1. Cr₄AlB₄ [Immm, no. 71]: GGA-PBE crystal density 5.72 g cm⁻³, formation energy ΔEcp relative to the most competing phases -9 meV atom⁻¹, cohesive energy 5.50 eV/atom, DOS at the Fermi level 0.39 per eV per atom
2. K₂NaSbF₆ [Fm3̄m, no. 225]: r²SCAN shear elastic modulus 15.4 GPa, modulus of elasticity in tension 41 GPa
3. KMn5O10 [C2/m]: r2SCAN+U crystal density 3.33 g cm⁻³, formation energy ΔEcp relative to the most competing phases 48 meV atom⁻¹
4. C₆H₃N₂Cl [P1, no. 1]: r2SCAN+D4 mean atomic volume 12 Å3/atom
5. Mn3SnC [Pm-3m]: r²SCAN mean atomic volume 14 Å3/atom
6. TiI₂F₂ [I4/mmm, no. 139]: r2SCAN+rVV10 mean atomic volume 25 Å3/atom
7. LiTl₂WCl₆ [Fm3̄m, no. 225]: r2SCAN+rVV10 net magnetization 0.0 Bohr magnetons per atom
8. NiPS [P2₁/c, no. 14]: r²SCAN mean atomic volume 15 Å3/atom [lab value: NiPS (P213): volume = 14.16 Å³/atom (diffraction)]
9. A15 tantalum: r²SCAN crystal density 16.24 g cm⁻³, cohesive energy 7.94 eV/atom, DOS at the Fermi level 0.48 per eV per atom [lab value: Ta (Im-3m): cohesive energy = 8.1 eV per atom (0 K); Ta (cubic, Im-3m): density = 16.6 g/cm³]
10. tetragonal cesium bifluoride: r²SCAN calculated smallest direct gap 7.33 eV
11. Cu₂CdZrTe₄ [P4̄2m, no. 111]: HSEsol calculated smallest direct gap 2.29 eV, calculated band gap with SOC 2.03 eV, crystal density 5.95 g cm⁻³, formation energy ΔEcp relative to the most competing phases 51 meV atom⁻¹
12. (C4H8S2)(Br2) [P-1]: r2SCAN+D4 mean atomic volume 13 Å3/atom